First-principles data

- Sn3Ge4Te7 (C2/m), +1.5% biaxial strain in the (010) plane: DFT-r2SCAN cell volume per atom 30 A^3/atom
- B2NP (P3m1), -0.5% uniaxial strain along [1-100]: GFN1-xTB (tight binding) cell volume per atom 9 A^3/atom
- PdCo (P-6m2), -0.75% uniaxial strain along [0001]: DFT-PBEsol cell volume per atom 13 A^3/atom
- SnVSr2S6 (P-3m1), at 1.5 GPa: DFT-PBEsol cell volume per atom 21 A^3/atom
- Al4N3P (P3m1): DFT-r2SCAN cell volume per atom 12 A^3/atom
- ordered Cd0.5Zn0.5Te (P63mc): Stillinger-Weber (force field) cell volume per atom 31 A^3/atom
- rutile VO2 (P42/mnm): PET-OMat-S (machine-learned potential) (remark: doubtful: it relaxed to a cell whose proportions differ from the given one's by over 8%) cell volume per atom 10 A^3/atom; vs lab value: volume 9.77 Å³/atom (diffraction)
- Ti2ScTlS6 (Pmm2): DFT-PBEsol cell volume per atom 21 A^3/atom
- VAsF (Cmmm): DFT-PBEsol cell volume per atom 15 A^3/atom
- SnGaMn6 (P-6m2), spins ferromagnetic: DFT-PBEsol cell volume per atom 12 A^3/atom
- Pt5CoGeSi5 (Pm): DFT-PBE cell volume per atom 14 A^3/atom
- SnHfS4 (Pmn21), at 20 GPa: revTPSS cell volume per atom 18 A^3/atom
- WNbS2Se2 (P3m1), -1.5% biaxial strain in the (0001) plane: PBE+D3(BJ) cell volume per atom 19 A^3/atom
- BiAg3Se3 (R3c): PET-OMat-S+D3(BJ) (machine-learned potential) cell volume per atom 23 A^3/atom
- GaK3Se3 (P21/c), -1.5% biaxial strain in the (010) plane: MACE-MPA-0+D3(BJ) (machine-learned potential) cell volume per atom 30 A^3/atom
- ordered Mg0.5Zn0.5O (P3m1), at 16 GPa: DFT-r2SCAN cell volume per atom 10 A^3/atom
- Co2Rb4Cs2O5 (P42/mnm): PBE+U cell volume per atom 24 A^3/atom
- NaGe5 (P-421m): DFT-PBEsol cell volume per atom 20 A^3/atom
- CrVLa2O6 (P4/mmm): SevenNet-0 (machine-learned potential) cell volume per atom 12 A^3/atom
- TlScS2 (P63/mmc), +1% biaxial strain in the (10-10) plane: DFT-r2SCAN cell volume per atom 24 A^3/atom
- Nb2TaHfN4 (P2/m), at 5 GPa: DFT (LDA) cell volume per atom 10 A^3/atom
- Zr2GeO6 (Immm): SevenNet-l3i5 (machine-learned potential) cell volume per atom 11 A^3/atom
- Mn (manganese metal) (P4132): MEAM (force field) cell volume per atom 13 A^3/atom; vs lab value: Mn (I-43m): volume 12.21 Å³/atom (298 K, diffraction)
- InScYN3 (Imm2): PET-OMat-S (machine-learned potential) cell volume per atom 13 A^3/atom
- Pd3Cu3Sn2 (Pmm2): DFT-PBEsol cell volume per atom 15 A^3/atom
- Sc3InN4 (P-43m), +0.5% biaxial strain in the (111) plane: DFT-PBE cell volume per atom 15 A^3/atom
- CrCsP2Se7 (C2), at 1 GPa: PET-OMat-S (machine-learned potential) cell volume per atom 29 A^3/atom
- SrTiO3 (STO) (Amm2): rigid-ion Morse (force field) (remark: doubtful) cell volume per atom 12 A^3/atom; vs lab value: SrTiO3 (Pm-3m): volume 11.85 Å³/atom (diffraction)
- BiSbTe3 (P21/m), +1% biaxial strain in the (001) plane: PBE+D3(BJ) cell volume per atom 33 A^3/atom
- rock-salt potassium fluoride: DFT-PBEsol cell volume per atom 19 A^3/atom; vs lab value: volume 19.11 Å³/atom (diffraction)
- CdMg2 (Fm-3m): vdW-DF2 cell volume per atom 28 A^3/atom
- SiHfSe4 (Cmmm): PET-OMAD-S (machine-learned potential) cell volume per atom 23 A^3/atom